DFT (PBEsol) gives a (100)-oriented TaNO surface (space group C2/m) (12.4 Å thick film) an IP of 6.92 eV.
r2SCAN meta-GGA gives a (100) film of HfO2 (about 12 Å thick) an IP of 8.02 eV.
DFT-LDA predicts that a (110)-oriented zinc-blende SnC surface (space group F-43m) (H-terminated 3.6 Å slab) has an IP of 5.16 eV.
r2SCAN meta-GGA gives a (010)-oriented HfSiO<sub>4</sub> surface (space group Cmmm) (9.8 Å thick film) an IP of 7.04 eV.
DFT (PBE) predicts that a free-standing 2D crystal of WAu<sub>2</sub>S<sub>4</sub> (space group P-42m) (3L) has an IP of 4.97 eV.
DFT-LDA gives a (110)-oriented ordered Sc<sub>0.5</sub>In<sub>0.5</sub>N surface (space group P4/mmm) (9.0 Å thick film) an IP of 4.10 eV.
HSE06@PBE gives a sheet of BiSbSeTe2 (remark: doubtful) an IP of 5.95 eV.
DFT (PBEsol) gives the (11-20) surface of CdSnAs2 (space group R-3m) (4.0 Å film) an IP of 5.08 eV.
r2SCAN meta-GGA predicts that a free-standing 2D crystal of MoSTe (space group R3m) (1L nanosheet) (remark: doubtful) has an IP of 4.53 eV.
DFT (PBEsol) predicts that a (0001)-oriented phenacite-type Ge<sub>3</sub>N<sub>4</sub> surface (6.2 Å thick film) has an IP of 6.23 eV.
HSE06@PBE gives the (100) surface of SnSiO4 (space group P-421m) (8.9 Å film) an IP of 8.97 eV.
r2SCAN+D3(BJ) gives a (110)-oriented antifluorite Mg<sub>2</sub>Si surface (6.7 Å thick film) an IP of 4.13 eV.
r2SCAN meta-GGA gives a (110)-oriented SnPbTe<sub>2</sub> surface (space group P4/mmm) (19.4 Å thick film) an IP of 4.28 eV.
DFT-LDA predicts that a free-standing 2D crystal of bulk Janus 3R-MoSSe (2L) (remark: doubtful) has an IP of 5.85 eV.
HSE06 hybrid DFT gives a (110)-oriented zinc-blende InSb surface (13.7 Å thick film) an IP of 4.88 eV. As measured, the (110) surface of InSb (F-43m) has an ionisation energy of 4.77 eV (single crystal, (110) face, 300 K, p-type, 5e14 cm-3, photoelectric emission).
r2SCAN+D4 gives a (10-10)-oriented hexagonal GaN surface (5.5 Å thick film) an IP of 5.94 eV. Measurements on GaN (P63mc) find an ionisation energy of 7.5 eV (p-type; sum of electron affinity and band gap).
RPBE predicts that a (11-20)-oriented AlGa<sub>2</sub>N<sub>3</sub> surface (space group P3m1) (9.5 Å thick film) has an IP of 5.53 eV.
DFT (PBE) gives the (11-20) surface of Zn2SeTe (space group P3m1) (6.3 Å film) an IP of 5.65 eV.
revTPSS gives a (110)-oriented chalcopyrite CuBS<sub>2</sub> surface (3.5 Å thick film) an IP of 5.87 eV.
HSE06@PBE gives a (10-10)-oriented wurtzite Si<sub>0.5</sub>Ge<sub>0.5</sub> surface (H-terminated 10.1 Å slab) an IP of 4.77 eV.
DFT-LDA gives a free-standing 2D crystal of α-V<sub>2</sub>O<sub>5</sub> (space group Pmmn) (1L nanosheet) an IP of 9.09 eV.
PBE+D3(BJ) predicts that a free-standing 2D crystal of ordered Hf<sub>0.5</sub>Zr<sub>0.5</sub>Se<sub>2</sub> (space group P2<sub>1</sub>/m) (1L nanosheet) has an IP of 5.49 eV.
DFT-LDA gives the (11-20) surface of AlBN2 (space group P3m1) (4.3 Å film) an IP of 5.23 eV.
HSE06@PBE predicts that a (11-20)-oriented CuPt-ordered GaP<sub>0.5</sub>As<sub>0.5</sub> surface (6.0 Å thick film) has an IP of 5.58 eV.
PBEsol+D3(BJ)+SOC predicts that a (110)-oriented zinc-blende GaAs surface (space group F-43m) (4.1 Å thick film) has an IP of 5.29 eV. Experiment gives it an ionisation energy of 5.5 eV (zinc blende, single crystal, (110) face, cleaved in UHV).
r2SCAN+D3(BJ) gives a (010)-oriented Al<sub>5</sub>PAs<sub>3</sub>Sb surface (space group Cm) (4.1 Å thick film) an IP of 5.89 eV.
HSE06@PBE gives a (010)-oriented ferroelectric NaNO<sub>2</sub> surface (10.8 Å thick film) an IP of 7.57 eV.
PBE0@PBE gives a sheet of orthorhombic GeS (space group Pnma) (3 layers) an IP of 5.60 eV. In experiments on GeS (orthorhombic (GeS-type, Pnma)), the ionisation energy is 5.7 eV (photoemission).
DFT (PBE) gives the (010) surface of GeSi2C2Sn (space group Cm) (7.0 Å film) an IP of 4.72 eV.
DFT (PBE) gives the (010) surface of Sn4GeS3Te2 (space group R3m) (8.3 Å film) an IP of 4.55 eV.
HSE06@PBE gives a (010)-oriented ordered K<sub>0.8</sub>Na<sub>0.2</sub>Cl surface (space group Immm) (6.2 Å thick film) an IP of 7.23 eV.
DFT (PBEsol) predicts that the (010) surface of Ta2O5 (space group Cmmm) (6.5 Å film) has an IP of 5.65 eV.